DFT results

r²SCAN+D3(BJ) predicts that C$_{2}$H$_{6}$N$_{10}$O$_{2}$ (space group P$\bar{1}$) has an atomic volume of 8.7 Å³ per atom. In the lab, it shows a volume of 8.77 Å³/atom (298 K, diffraction).
MS0 predicts that Ga$_{4}$SbBi$_{3}$ (space group R3m) (remark: doubtful: it includes the strain energy of another functional's geometry) has a ΔE$_{f}$ of -0.01 eV per atom.
MACE-MPA-0 (machine-learned potential) gives MnNbCo4 (space group F-43m) an atomic volume of 12.4 Å³ per atom.
r²SCAN gives Pd$_{6}$Se (space group R$\bar{3}$m) (+2% [1$\bar{1}$00] uniaxial strain, lateral dimensions fixed) a strain energy per atom of 3.878 meV per atom and a uniaxial normal stress (compression negative) of 3.923 GPa.
GGA-PBEsol gives Cu2SiTe3 (space group Imm2) a ΔE$_{f}$ of -0.04 eV per atom.
GGA-PBEsol predicts that YGeTaO$_{6}$ (space group P$\bar{3}$1c) has a ΔE$_{f}$ of -2.76 eV per atom.
GGA-PBEsol gives Zn3BeN2O (space group P4/mmm) a frequency of the lowest Γ-point optical mode (negative values denote imaginary frequencies) of 92.91 cm-1.
OFR2 predicts that Y4Te3S4 (space group C2/m) (remark: doubtful: it includes the strain energy of another functional's geometry) has a ΔE$_{f}$ of -1.88 eV per atom.
HISS predicts that CaTiH$_{5}$ (space group Imma) has a max. atomic spin moment m$_{s}$ of 0.652 μ_B.
r²SCAN gives CaLa$_{3}$Pt$_{2}$Si$_{2}$ (space group P1) an a of 7.176 angstrom, a b of 7.203 angstrom, a cell parameter along the c axis of 8.936 angstrom, a D$_{calc}$ of 7.359 g/cm^3 and a mean nearest-neighbour distance of 2.774 angstrom.
HSE gives SnMoS$_{2}$Se$_{2}$ (space group Pm) a calculated bandgap of 0.00 eV.
MACE-MPA-0 (machine-learned potential) predicts that Ga4Al2AsSb5 (space group C2) (-0.5% biaxial strain in the (001) plane) has a strain energy per atom of 0.390 meV per atom and a mean in-plane stress (negative in compression) of -0.437 GPa.
HSE06+D3 gives Te$_{2}$Se (space group P6$_{3}$mc) (+3% [0001] uniaxial strain) (remark: doubtful) a hole eff. mass (directional harmonic avg.) of 0.463 mₑ.
r²SCAN gives Zn$_{6}$Te$_{5}$S (space group I222) (remark: doubtful) a hole eff. mass (directional harmonic avg.) of 0.403 mₑ.
HSE gives Pb3GeS3Se (space group R3m) (on the lattice of Pb3SnS3Se) a calculated E$_{g}$ (direct) of 1.037 eV.
GGA-PBEsol predicts that MnCo$_{2}$Ge (space group Fm$\bar{3}$m) has a reflectivity at 589 nm of 58.63 %, a RI at 589 nm of 4.649, a RI at 193 nm of 1.947 and an extinction coefficient at 193 nm of 1.736.
HSEsol gives MgCd$_{3}$SeTe$_{3}$ (space group P3m1) (ε$_{biax}$ = -3.6% in the (0001) plane, all other strains zero) an onset energy of strong light absorption (abs. coeff. 10/μm) of 3.183 eV, a reflectivity at 589 nm of 21.41 %, a RI at 589 nm of 2.719, an extinction coefficient at 589 nm of 0.086, a RI at 193 nm of 1.986 and an extinction coefficient at 193 nm of 2.306.
r²SCAN predicts that Mn$_{3}$AlTe$_{6}$ (space group Pm) has a magnetic moment of 1.18 μ_B/atom.
r²SCAN predicts that 4H-SiC has a Debye temperature from elastic constants of 1194 K. When SiC (P63mc) is measured, the Debye temperature is 1300 K (4H, 300 K).
r²SCAN predicts that Li$_{3}$ZnSc$_{8}$Ni$_{4}$ (space group I4/mmm) has an electronic DOS in a window of about ±0.4 eV centered on the Fermi energy of 0.736 states/eV per atom.
r²SCAN gives Sc5Co4Sb (space group P4/mmm) a magnetic moment of 0.15 μ_B/atom.
GFN1-xTB (tight binding) gives CuAgZnBr$_{4}$ (space group P1) (ordering with P1 symmetry, 67% of pairs unlike) a calculated bandgap of 2.56 eV.
GGA-PBEsol gives HfTiZr$_{2}$Pt$_{2}$Si$_{6}$ (space group Cm) a D$_{calc}$ of 8.347 g/cm^3, a mean nearest-neighbour distance of 2.539 angstrom, an a of 7.340 angstrom, a b of 7.375 angstrom, a cell parameter along the c axis of 7.209 angstrom and a β (conventional cell) of 99.43 degrees.
r²SCAN+rVV10 predicts that Mo$_{3}$Pt$_{5}$ (space group P4/mmm) has an electronic DOS in a window of about ±0.2 eV centered on the Fermi energy of 0.688 states/eV per atom.